Simulation summary

Formula  Symmetry  Functional  Result  expt.
cubic perovskite potassium manganese trifluoride  -  DFT (r2SCAN)  energy of formation -3.0 eV/atom  -
ThS  Fm-3m  AM05  volume 23 Å³/atom  volume = 22.93 Å³/atom (diffraction)